| Compound | Symmetry | Theory | Mean atomic volume [A^3/atom] | lab value |
|---|---|---|---|---|
| cubic ScMgRuAu | F-43m, cubic | PBEsol | 16.4 | - |
| orthorhombic Ca3Pd | Pnma, orthorhombic | r2SCAN | 31.5 | - |
| Rb2WO3(SeO3) | Pnma | HSE06 | 18.0 | - |
| trigonal Cu7Pd2Te12 | P-31m, trigonal | r2SCAN+rVV10 | 22.1 | - |
| tetragonal ordered K1.8Na0.2NiO2 | I4, tetragonal | r2SCAN+U | 19.1 | - |
| chalcopyrite CuAlTe2 | - | r2SCAN | 27.4 | - |
| trigonal SrCaMg4BiSb3 | P3m1, trigonal | r2SCAN | 29.8 | - |
| rhombohedral Ga2GeTe2 | R3m, rhombohedral | HSE06+D3 | 27.4 | - |
| monoclinic BeAl4Te7 | C2, monoclinic | r2SCAN | 30.6 | - |
| orthorhombic VO2F | Pmmn, orthorhombic | r2SCAN+rVV10 | 12.8 | - |
| MgIrIn2 | Fm-3m | r2SCAN | 18.1 | - |
| orthorhombic ZrOS | Pnma, orthorhombic | HSE06 | 14.6 | ZrOS (P213): volume = 15.40 Å³/atom (diffraction) |